First-principles data

compound & space group & case & expt. & functional & remark & result \\
\hline
ZrO2 & Ccce & on the lattice of TiO2 & unstrained ZrO2 (phase not stated): electronic permittivity = 4.8 (refractive index squared), refractive index = 2.2 (average index) & r²SCAN & - & mean electronic relative permittivity 5.116; long-wavelength refractive index (mean over directions) 2.262 \\
rhombohedral vanadium(III) chloride (VCl$_3$) & No. 148 & - & - & rVV10 & not the ground state & magnetic moment 0.00 μB per atom \\
BaTi2FeF11 & I4/m & - & - & r²SCAN & - & calculated gap between filled and empty bands at the mesh's k-points, which can be wider than the band gap (0 if under 0.1 eV) 0.00 eV \\
tetragonal SnPbO$_2$ & No. 129 & - & - & LDA & - & hole mass (harmonic mean over directions) 1.748 m_e \\
tetragonal SnBaCs$_2$I$_6$ & No. 83 & - & - & HSE06@PBE & - & calculated band gap 2.14 eV \\
In4P2BiSb & R3m & - & - & LDA & - & calculated band gap 0.00 eV \\
orthorhombic AlB$_7$N$_8$ & No. 35 & - & - & GFN1-xTB (tight binding) & doubtful & hole mass (harmonic mean over directions) 1.005 m_e \\
arsenic telluride (As$_2$Te$_3$) & - & 2D slab, +4.8% biaxial strain in its plane & - & r²SCAN & - & ionization energy 5.17 eV \\
HfW2MoN4 & P-6m2 & +1.5% uniaxial strain along [0001], other dimensions held & - & GGA-PBEsol & - & mean distance to the nearest neighbour 2.179 Å; shortest distance from Hf to its first shell of neighbours 2.287 Å; longest distance from Hf to its first shell of neighbours 2.287 Å \\
hexagonal MoZrCS & No. 187 & - & - & GGA-PBEsol & - & density of states within about 0.4 eV of the Fermi level 0.525 states/eV per atom \\
antiperovskite PdMn$_3$N & - & - & volume = 12.60 Å³/atom (diffraction) & SevenNet-l3i5 (machine-learned potential) & not the ground state & volume 12.2 Å³ per atom \\
cubic MnFe$_5$O$_8$ & No. 216 & - & - & WC & - & density of states within about 0.4 eV of the Fermi level 0.391 states/eV per atom; spin polarisation near the Fermi level -82.01 %; largest spin moment on one atom 3.520 μB \\